- BiF6KNa2 (R3, rhombohedral): r²SCAN+rVV10 calculated energy band gap 5.27 eV
- INO2 (Pmmn, orthorhombic): HSE06 calculated energy band gap 2.29 eV
- Na2BeGeO4 (I-4): r²SCANh calculated energy band gap 5.65 eV
- F6PbSr2 (P-3m1, trigonal): HSE06 calculated energy band gap 6.11 eV
- Ac6CoGaIn (Immm, orthorhombic): r2SCAN calculated energy band gap 0.00 eV
- AgLuSe2 (P-421m, tetragonal): HSE06 calculated energy band gap 1.88 eV
- NaSnCl3 (R3m): HSE06 calculated energy band gap 5.03 eV
- cadmium orthovanadate (Cd3V2O8) (C2/m, monoclinic): HSE06 calculated energy band gap 4.15 eV
- GeLi2O5V (P4/nmm, tetragonal): r²SCAN+rVV10 calculated energy band gap 1.50 eV
- Cu2F7NaPb (Cc, monoclinic): r2SCAN calculated energy band gap 1.24 eV
- CaSiP2 (I-42d): r²SCANh calculated energy band gap 2.16 eV
- K2RuNbO6 (R-3): r2SCAN calculated energy band gap 0.88 eV
- CaIF (P4/nmm): HSE06 calculated energy band gap 5.24 eV
- AuS2Sc (R-3m, rhombohedral): PBE calculated energy band gap 1.15 eV
- CuS3SrYb (Cmcm, orthorhombic): HSE06 calculated energy band gap 1.47 eV
- Cs2SbBr6 (Fm-3m): HSEsol calculated energy band gap 0.00 eV
- thorium oxide telluride (ThOTe) (P4/nmm, tetragonal): r²SCANh calculated energy band gap 1.59 eV [expt.: optical gap = 1.45 eV (at an unstated temperature, by optical absorption, on a single crystal)]
- Al2SiO5 (P21/m): HSE06 calculated energy band gap 6.92 eV [expt.: Al2SiO5 (Pnma): band gap = 9.1 eV (single crystal, XPS valence edge plus core-level electron energy loss onset)]
- Y2Th5O13 (P1): r2SCAN calculated energy band gap 4.20 eV
- Cl5IO (Cm, monoclinic): HSE06+D3 calculated energy band gap 3.23 eV
- CuGa3Li3Sc (R3m, rhombohedral): HSE06 with spin-orbit coupling calculated energy band gap 0.00 eV
- As2BaMg2 (I4/mmm, tetragonal): PBE calculated energy band gap 0.58 eV
- Ni2S6Zr3 (R3, rhombohedral): HSE06 calculated energy band gap 0.71 eV
- Lu3ZnP3S (R3m): HSE06 calculated energy band gap 0.21 eV
- BaSrHf2O6 (Pmc21): HSE06 calculated energy band gap 5.44 eV
- Pa2O4Se (R-3m): r2SCAN calculated energy band gap 0.99 eV
- magnesium monosulfide (MgS) (Pm-3n, cubic): HSE06 calculated energy band gap 4.07 eV
- Mg2NaPt (Fm-3m, cubic): r2SCAN calculated energy band gap 0.00 eV
- Ag2CdPo4Si (I-4, tetragonal): HSE06 calculated energy band gap 0.11 eV
- ZrTi2Sb3 (P63/mmc): r2SCAN calculated energy band gap 0.00 eV
- Ag2F6Xe (Cmce, orthorhombic): r2SCAN calculated energy band gap 0.88 eV
- K2S2Zn (Ibam, orthorhombic), start: r²SCAN: GW (G₀W₀@r²SCAN) calculated energy band gap 4.56 eV [expt.: optical gap = 3.9 eV (powder, diffuse reflectance)]